First-principles data

When monoclinic AgCu$_2$Fr$_3$Sb$_2$ (C2/m, no. 12) is calculated with HSE06, the Hill-averaged shear modulus G$_H$ is 5.05 GPa, the E$_{Hill}$ is 13.68 GPa, the Poisson's ratio ν$_H$ in the Hill approximation is 0.355, the aggregate compressional wave velocity V$_P$ is 1.902 km s⁻¹, the aggregate shear-wave velocity V$_S$ is 0.902 km s⁻¹ and the Debye characteristic temperature from elastic data is 89.57 K.
When orthorhombic Mo$_2$RhTa$_3$ (Cmmm, no. 65) is calculated with PET-OMAD-S (machine-learned potential), the Hill-averaged shear modulus G$_H$ is 88.55 GPa, the E$_{Hill}$ is 235.2 GPa, the Poisson's ratio ν$_H$ in the Hill approximation is 0.328, the aggregate compressional wave velocity V$_P$ is 4.895 km s⁻¹, the aggregate shear-wave velocity V$_S$ is 2.478 km s⁻¹ and the Debye characteristic temperature from elastic data is 327.7 K.
We ran PET-OMat-S (machine-learned potential) on rhombohedral Ru$_2$Te$_3$ (R$\bar{3}$, no. 148) and found that its Hill-averaged shear modulus G$_H$ is 29.39 GPa, its E$_{Hill}$ is 75.59 GPa, its stiffness matrix element C11 is 96.34 GPa, its stiffness matrix element C12 is 40.20 GPa, its stiffness matrix element C13 is 38.81 GPa and its stiffness matrix element C33 is 101.3 GPa.
We ran SevenNet-l3i5+D3(BJ) (machine-learned potential) on trigonal Al$_2$Ga$_2$NP$_3$ (P3m1, no. 156) and found that its Hill-averaged shear modulus G$_H$ is 32.04 GPa, its E$_{Hill}$ is 86.06 GPa, its stiffness matrix element C11 is 125.2 GPa, its stiffness matrix element C12 is 81.87 GPa, its stiffness matrix element C13 is 54.76 GPa and its stiffness matrix element C33 is 195.1 GPa.
We ran PET-OMAD-S (machine-learned potential) on trigonal C$_5$Nb$_2$Si$_3$ (P3m1, no. 156) and found that its Hill-averaged shear modulus G$_H$ is 80.29 GPa, its E$_{Hill}$ is 212.2 GPa, its stiffness matrix element C11 is 345.4 GPa, its stiffness matrix element C12 is 104.5 GPa, its stiffness matrix element C13 is 123.3 GPa and its stiffness matrix element C33 is 397.8 GPa.
When tetragonal Ag$_2$Al$_2$Co (I4mm, no. 107) is calculated with PET-OMat-S (machine-learned potential), the Hill-averaged shear modulus G$_H$ is 34.23 GPa, the E$_{Hill}$ is 92.82 GPa, the stiffness matrix element C11 is 139.6 GPa, the stiffness matrix element C12 is 94.19 GPa, the stiffness matrix element C13 is 99.41 GPa and the stiffness matrix element C33 is 110.8 GPa.
We ran PET-MAD-S 1.6 (machine-learned potential) on tetragonal GeLi$_2$RaSe$_4$ (I$\bar{4}$2m, no. 121) and found that its Hill-averaged shear modulus G$_H$ is 15.48 GPa, its E$_{Hill}$ is 41.12 GPa, its stiffness matrix element C11 is 57.59 GPa, its stiffness matrix element C12 is 30.16 GPa, its stiffness matrix element C13 is 32.56 GPa and its stiffness matrix element C33 is 53.69 GPa.
We ran EAM (force field) on tetragonal Cu$_4$Ni (I4/mmm, no. 139) and found that its Hill-averaged shear modulus G$_H$ is 54.23 GPa, its E$_{Hill}$ is 144.6 GPa, its stiffness matrix element C11 is 242.4 GPa, its stiffness matrix element C12 is 67.69 GPa, its stiffness matrix element C13 is 125.0 GPa and its stiffness matrix element C33 is 181.7 GPa.
When tetragonal Mo$_5$Pt$_4$ (I4/mmm, no. 139) is calculated with MEAM (force field), the Hill-averaged shear modulus G$_H$ is 97.30 GPa, the E$_{Hill}$ is 261.4 GPa, the stiffness matrix element C11 is 436.6 GPa, the stiffness matrix element C12 is 153.8 GPa, the stiffness matrix element C13 is 244.0 GPa and the stiffness matrix element C33 is 343.9 GPa.
We ran PET-MAD-S 1.6 (machine-learned potential) on tetragonal Au$_5$CuSn$_4$ (I4, no. 79) and found that its Hill-averaged shear modulus G$_H$ is 11.16 GPa, its E$_{Hill}$ is 32.02 GPa, its stiffness matrix element C11 is 95.19 GPa, its stiffness matrix element C12 is 77.11 GPa, its stiffness matrix element C13 is 73.53 GPa and its stiffness matrix element C33 is 102.0 GPa.
We ran rVV10 on PdTeO3 (C2/m) and found that its Hill-averaged shear modulus G$_H$ is 32.13 GPa, its E$_{Hill}$ is 78.75 GPa, its maximum zone-centre phonon frequency ω$_{max}$ of the modelled cell is 683.3 cm^-1 and its Poisson's ratio ν$_H$ in the Hill approximation is 0.226.
We ran SevenNet-0 (machine-learned potential) on tetragonal Nb$_{12}$TaTi$_2$ (I4/m, no. 87) and found that its Hill-averaged shear modulus G$_H$ is 8.05 GPa, its E$_{Hill}$ is 23.75 GPa, its stiffness matrix element C11 is 183.2 GPa, its stiffness matrix element C12 is 163.2 GPa, its stiffness matrix element C13 is 149.1 GPa and its stiffness matrix element C33 is 198.5 GPa.
We ran SevenNet-l3i5 (machine-learned potential) on monoclinic Al$_7$Co$_5$Pt$_2$ (P2/m, no. 10) and found that its Hill-averaged shear modulus G$_H$ is 54.74 GPa, its E$_{Hill}$ is 150.1 GPa, its maximum zone-centre phonon frequency ω$_{max}$ of the modelled cell is 391.1 cm^-1, its Poisson's ratio ν$_H$ in the Hill approximation is 0.370, its aggregate compressional wave velocity V$_P$ is 5.657 km s⁻¹ and its aggregate shear-wave velocity V$_S$ is 2.566 km s⁻¹.
We ran SevenNet-l3i5 (machine-learned potential) on orthorhombic Ga$_3$GeMn$_8$ (Amm2, no. 38) and found that its Hill-averaged shear modulus G$_H$ is 49.57 GPa, its E$_{Hill}$ is 135.2 GPa, its maximum zone-centre phonon frequency ω$_{max}$ of the modelled cell is 381.6 cm^-1, its mixing energy relative to Mn$_2$Ge and Mn$_2$Ga in the I4/mmm structure is -18.95 meV per atom, its Poisson's ratio ν$_H$ in the Hill approximation is 0.364 and its aggregate compressional wave velocity V$_P$ is 5.531 km s⁻¹.
We ran PET-OMat-S (machine-learned potential) on MnCuPt8Pd6 (Cmmm) and found that its Hill-averaged shear modulus G$_H$ is 57.65 GPa, its E$_{Hill}$ is 156.7 GPa, its maximum zone-centre phonon frequency ω$_{max}$ of the modelled cell is 218.3 cm^-1, its mixing energy relative to MnPt$_4$Pd$_3$ and CuPt$_4$Pd$_3$ in the I4/mmm structure is 0.753 meV per atom, its Poisson's ratio ν$_H$ in the Hill approximation is 0.359 and its aggregate compressional wave velocity V$_P$ is 4.055 km s⁻¹.
When tetragonal SnTiZr (I4/mmm, no. 139) is calculated with r²SCAN (remark: doubtful), the Hill-averaged shear modulus G$_H$ is 53.93 GPa, the E$_{Hill}$ is 139.3 GPa, the stiffness matrix element C11 is 144.4 GPa, the stiffness matrix element C12 is 104.5 GPa, the stiffness matrix element C13 is 72.20 GPa and the stiffness matrix element C33 is 223.2 GPa.
When monoclinic Al$_2$Cl$_2$SSe (Pm, no. 6) is calculated with rev-vdW-DF2, the Hill-averaged shear modulus G$_H$ is 13.89 GPa, the E$_{Hill}$ is 35.28 GPa, the mixing energy relative to AlSCl and AlSeCl in the P3m1 structure is 2.891 meV per atom and the Poisson's ratio ν$_H$ in the Hill approximation is 0.270.
When orthorhombic La$_2$O$_5$Sn (Pbam, no. 55) is calculated with HISS, the Hill-averaged shear modulus G$_H$ is 75.40 GPa, the E$_{Hill}$ is 197.3 GPa, the Poisson's ratio ν$_H$ in the Hill approximation is 0.308, the aggregate compressional wave velocity V$_P$ is 6.066 km s⁻¹, the aggregate shear-wave velocity V$_S$ is 3.193 km s⁻¹ and the Debye characteristic temperature from elastic data is 447.8 K.
When HfWPd2Si2 (Pmn21) is calculated with SevenNet-0 (machine-learned potential), the Hill-averaged shear modulus G$_H$ is 45.84 GPa, the E$_{Hill}$ is 127.6 GPa, the maximum zone-centre phonon frequency ω$_{max}$ of the modelled cell is 354.9 cm^-1, the Poisson's ratio ν$_H$ in the Hill approximation is 0.392, the aggregate compressional wave velocity V$_P$ is 4.751 km s⁻¹ and the aggregate shear-wave velocity V$_S$ is 2.002 km s⁻¹.
We ran PET-OMAD-S (machine-learned potential) on triclinic Ag$_2$GaInS$_6$Zn$_2$ (P1, no. 1) and found that its Hill-averaged shear modulus G$_H$ is 22.35 GPa, its E$_{Hill}$ is 60.32 GPa, its maximum zone-centre phonon frequency ω$_{max}$ of the modelled cell is 361.1 cm^-1, its mixing energy relative to AgZnGaS$_3$ and AgZnInS$_3$ in the Cm structure is 1.616 meV per atom, its Poisson's ratio ν$_H$ in the Hill approximation is 0.350 and its aggregate compressional wave velocity V$_P$ is 4.535 km s⁻¹.
We ran PET-OMat-S (machine-learned potential) on orthorhombic Co$_4$FePd$_3$Pt$_2$ (Pmmm, no. 47) and found that its Hill-averaged shear modulus G$_H$ is 84.75 GPa, its E$_{Hill}$ is 211.1 GPa, its maximum zone-centre phonon frequency ω$_{max}$ of the modelled cell is 222.5 cm^-1, its mixing energy relative to FeCo$_4$Pt$_5$ and FeCo$_4$Pd$_5$ in the Pmmm structure is -5.658 meV per atom, its Poisson's ratio ν$_H$ in the Hill approximation is 0.245 and its aggregate compressional wave velocity V$_P$ is 4.511 km s⁻¹.
We ran PBEsol on triclinic AsP$_2$Sr (P$\bar{1}$, no. 2) and found that its Hill-averaged shear modulus G$_H$ is 27.03 GPa, its E$_{Hill}$ is 68.58 GPa, its Poisson's ratio ν$_H$ in the Hill approximation is 0.269, its aggregate compressional wave velocity V$_P$ is 4.573 km s⁻¹, its aggregate shear-wave velocity V$_S$ is 2.572 km s⁻¹ and its Debye characteristic temperature from elastic data is 300.4 K.
We ran SevenNet-l3i5 (machine-learned potential) on monoclinic Co$_2$Ir$_3$Rh$_3$Zr$_8$ (Cm, no. 8) and found that its Hill-averaged shear modulus G$_H$ is 24.33 GPa, its E$_{Hill}$ is 69.23 GPa, its maximum zone-centre phonon frequency ω$_{max}$ of the modelled cell is 204.3 cm^-1, its mixing energy relative to Zr$_4$Rh$_3$Co and Zr$_4$Ir$_3$Co in the Pm structure is -7.756 meV per atom, its Poisson's ratio ν$_H$ in the Hill approximation is 0.422 and its aggregate compressional wave velocity V$_P$ is 4.275 km s⁻¹.
When Zr2Nb2CN (P4mm) is calculated with PET-OMat-S (machine-learned potential), the Hill-averaged shear modulus G$_H$ is 85.49 GPa, the E$_{Hill}$ is 219.8 GPa, the stiffness matrix element C11 is 291.8 GPa, the stiffness matrix element C12 is 129.9 GPa, the stiffness matrix element C13 is 106.0 GPa and the stiffness matrix element C33 is 271.8 GPa.
When wulfenite (PbMoO4) (I41/a) is calculated with r²SCAN, the Hill-averaged shear modulus G$_H$ is 26.99 GPa, the E$_{Hill}$ is 72.39 GPa, the stiffness matrix element C11 is 114.6 GPa, the stiffness matrix element C12 is 70.96 GPa, the stiffness matrix element C13 is 54.66 GPa and the stiffness matrix element C33 is 99.77 GPa. In experiments on it, the shear modulus is 24.5 GPa (wulfenite, single crystal, 298 K, isotropic average), the Young's modulus is 66 GPa, the C11 is 109.2 GPa (single crystal), the C12 is 68.3 GPa (single crystal), the C13 is 53 GPa (wulfenite, 298 K) and the C33 is 92 GPa (ultrasound velocities).
When orthorhombic Br$_2$O$_4$PbSn$_2$Te (Amm2, no. 38) is calculated with MACE-MPA-0 (machine-learned potential), the Hill-averaged shear modulus G$_H$ is 17.46 GPa, the E$_{Hill}$ is 46.73 GPa, the maximum zone-centre phonon frequency ω$_{max}$ of the modelled cell is 488.2 cm^-1, the Poisson's ratio ν$_H$ in the Hill approximation is 0.338, the aggregate compressional wave velocity V$_P$ is 3.332 km s⁻¹ and the aggregate shear-wave velocity V$_S$ is 1.647 km s⁻¹.
We ran PET-OMat-S+D3(BJ) (machine-learned potential) on orthorhombic Cd$_4$SSe$_2$Te (Amm2, no. 38) and found that its Hill-averaged shear modulus G$_H$ is 12.07 GPa, its E$_{Hill}$ is 33.39 GPa and its Poisson's ratio ν$_H$ in the Hill approximation is 0.384.
We ran PET-OMat-S (machine-learned potential) on rhombohedral Hf$_2$PSe (R3m, no. 160) and found that its Hill-averaged shear modulus G$_H$ is 55.12 GPa, its E$_{Hill}$ is 141.9 GPa, its stiffness matrix element C11 is 167.0 GPa, its stiffness matrix element C12 is 53.48 GPa, its stiffness matrix element C13 is 100.8 GPa and its stiffness matrix element C33 is 176.5 GPa.
We ran SevenNet-0 (machine-learned potential) on In3Al2PAs4 (Imm2) and found that its Hill-averaged shear modulus G$_H$ is 22.64 GPa, its E$_{Hill}$ is 59.49 GPa, its Poisson's ratio ν$_H$ in the Hill approximation is 0.314, its empirically estimated Vickers hardness is 3.418 GPa, its aggregate compressional wave velocity V$_P$ is 4.265 km s⁻¹ and its aggregate shear-wave velocity V$_S$ is 2.220 km s⁻¹.
When orthorhombic CdHg$_3$S$_2$Se$_2$ (Cmm2, no. 35) is calculated with PET-MAD-S 1.6 (machine-learned potential), the Hill-averaged shear modulus G$_H$ is 13.37 GPa, the E$_{Hill}$ is 36.86 GPa, the maximum zone-centre phonon frequency ω$_{max}$ of the modelled cell is 253.9 cm^-1, the mixing energy relative to CdHg$_3$Se$_4$ and CdHg$_3$S$_4$ in the P$\bar{4}$3m structure is 5.208 meV per atom, the Poisson's ratio ν$_H$ in the Hill approximation is 0.379 and the aggregate compressional wave velocity V$_P$ is 3.123 km s⁻¹.
When Pt7Ag5 (P2/m) is calculated with EAM (force field), the Hill-averaged shear modulus G$_H$ is 53.93 GPa, the E$_{Hill}$ is 147.9 GPa, the Poisson's ratio ν$_H$ in the Hill approximation is 0.371, the aggregate compressional wave velocity V$_P$ is 3.908 km s⁻¹, the aggregate shear-wave velocity V$_S$ is 1.771 km s⁻¹ and the Debye characteristic temperature from elastic data is 239.3 K.
When Y2Ni6Al3Tl (C2/m) is calculated with PET-OMat-S (machine-learned potential), the Hill-averaged shear modulus G$_H$ is 56.83 GPa, the E$_{Hill}$ is 146.8 GPa, the maximum zone-centre phonon frequency ω$_{max}$ of the modelled cell is 408.6 cm^-1, the mixing energy relative to YNi$_3$Al$_2$ and YNi$_3$Tl$_2$ in the Cmmm structure is 3.533 meV per atom, the Poisson's ratio ν$_H$ in the Hill approximation is 0.291 and the aggregate compressional wave velocity V$_P$ is 5.181 km s⁻¹.